DFT results

Compound, Space group, Case, expt., Theory, Remark, Result
PbCd₄Se₅, Imm2, "[001] axis strained by -4.5%, remaining dimensions unchanged", -, GGA-PBEsol, doubtful, hole conductivity effective mass (directional harmonic mean) 4.466 m₀
Sr₅N₂Se₂, C2/m, under 2 GPa, -, PET-OMat-S (machine-learned potential), -, volume per atom 25.9 Å³/atom
Mn₂Rh₃P, P3̄m1, -, -, PET-OMat-S (machine-learned potential), -, elastic constant C44 33.08 GPa; isotropic Poisson ratio (VRH) 0.430; polycrystalline longitudinal sound velocity 4.653 km/s; transverse sound velocity v_t of the polycrystalline aggregate 1.625 km/s; elastic Debye temperature θ_D 230.2 K
AsCl3, R-3, at 4 GPa, -, HSE06+D3, -, a-axis length 6.091 angstrom; lattice parameter c 17.96 angstrom; ρ_calc 3.129 g/cc; nearest-neighbor distance averaged over all atoms 2.197 angstrom; shortest Cl nearest-neighbour distance 2.197 angstrom; longest Cl–neighbour distance in the first coordination sphere 2.197 angstrom
Pd₄NiAuIn₆, I4/mmm, -, -, HSE, -, formation energy from the elements -0.52 eV atom⁻¹
Ba₆SnO₈, Fm3̄m, -, -, SevenNet-l3i5 (machine-learned potential), without LO-TO splitting, highest Γ-point phonon frequency 425 cm⁻¹
Ga8Se5S3, P3m1, -, -, PBEsol+D3(BJ), -, volume per atom 22.2 Å³/atom
C₂₆H₈Br₂F₁₄N₂O₄, P1̄, -, "volume = 11.57 Å³/atom (100 K, diffraction)", HSE06+D3, -, volume per atom 11.6 Å³/atom
WTaCo3Ir, R3m, -, -, r²SCAN, -, N(E) within ~0.2 eV of E_F 1.131 states/eV per atom
La₃Cu₂Sn₄, C2/m, +1% equibiaxial strain in (100), -, DFT-LDA, -, theoretical bandgap 0.00 eV
NpTeO5, -, sheet, -, GGA-PBEsol, -, electron affinity χ 5.53 eV
Ta₈Ru₃Cu, P4/mmm, -, -, MACE-MPA-0 (machine-learned potential), -, formation energy from the elements -0.18 eV atom⁻¹
Nb2Al, I4/mmm, -, -, DFT-LDA, -, N(E) within ~0.2 eV of E_F 1.064 states/eV per atom; Fermi-surface average of v_F 2.787 10⁵ m/s
C₁₄H₁₆N₂S₆, P1̄, under 4 GPa, -, HSEsol, -, theoretical bandgap 1.49 eV
In₂Al₅P₅Sb₂, R3m, +1.5% uniaxial deformation along [112̄0], -, GGA-PBEsol, -, "E_strain 1.561 meV per atom; uniaxial stress (+ tensile, − compressive) 1.381 GPa"
Hf4InC2Sb, P-6m2, at 2.5 GPa, -, r²SCAN, -, volumetric strain -1.622 %
Pb5Se3Te2, C2/m, at 1.5 GPa, -, GGA-PBEsol, -, volume per atom 29.5 Å³/atom
Mg₃HfTi₂Ag₆, Cmmm, -, -, PBEsol+DMFT, -, maximum PM-phase persistent d-shell moment 0.773 μ_B; largest unscreened (instantaneous) d-shell local moment 1.814 μ_B; quasiparticle mass renormalisation 1.540
Ba₂CdSeO₆, Fm3̄m, -, -, r2SCANh, -, theoretical lowest direct bandgap 1.482 eV
Mg₄LaGa₃, P4/mmm, -, -, r2SCAN+SOC, -, N(E) within ~0.2 eV of E_F 0.348 states/eV per atom
Ca₂LaTaO₆, R3̄, -, -, SevenNet-l3i5 (machine-learned potential), -, elastic constant C44 55.09 GPa; isotropic Poisson ratio (VRH) 0.291; polycrystalline longitudinal sound velocity 5.945 km/s; transverse sound velocity v_t of the polycrystalline aggregate 3.228 km/s; elastic Debye temperature θ_D 436.8 K
Hg3Cd5S7Se, P3m1, -, -, Stillinger-Weber (force field), -, elastic constant C44 29.92 GPa; isotropic Poisson ratio (VRH) 0.276; polycrystalline longitudinal sound velocity 4.211 km/s; transverse sound velocity v_t of the polycrystalline aggregate 2.343 km/s; elastic Debye temperature θ_D 264.6 K
SnSi5C6, R3, -1% uniaxial strain along [0001], -, DFT-LDA, -, hole conductivity effective mass (directional harmonic mean) 0.634 m₀
HfAg₅, P4/mmm, -, -, TPSS, -, volume per atom 17.7 Å³/atom
B₃AlNP₃, Amm2, -, -, r²SCAN, -, conduction-band effective mass 0.33 m₀
Ru₂CoPtNi₂, P4mm, -, -, DFT-LDA, -, elastic constant C13 231.9 GPa; elastic constant C33 402.9 GPa; elastic constant C44 182.2 GPa; largest local magnetic moment (spin contribution) 0.727 μ_B; MAE (positive for easy axis) 0.007 meV per atom; magnetocrystalline anisotropy energy density (positive for an easy axis) 0.096 MJ/m³
Sc2Ti2CdSb, I4mm, -, -, BLYP, -, N(E) within ~0.2 eV of E_F 1.628 states/eV per atom; degree of spin polarisation around E_F -4.63 %; largest local magnetic moment (spin contribution) 0.485 μ_B
Sn₂Cd₂SeTe₃, P3m1, -, -, rev-vdW-DF2, -, ρ_calc 5.109 g/cc; nearest-neighbor distance averaged over all atoms 2.830 angstrom; a-axis length 4.418 angstrom; lattice parameter c 17.77 angstrom; Cd-site bond length averaged over the 3 nearest neighbours 2.660 angstrom
LiNbO3-type magnesium titanate, -, +1.5% uniaxial deformation along [11̄00], -, DFT-LDA, -, hole conductivity effective mass (directional harmonic mean) 1.884 m₀
Ti3Nb2Mo2, C2/m, -, -, HSE, -, N(E) within ~0.2 eV of E_F 0.823 states/eV per atom
SrNiS₂O, Cmcm, -, -, r²SCAN, -, N(E) within ~0.2 eV of E_F 0.451 states/eV per atom
MgIr₂Pb₂, Pmmn, -, -, PET-MAD-S 1.6 (machine-learned potential), without LO-TO splitting, highest Γ-point phonon frequency 276 cm⁻¹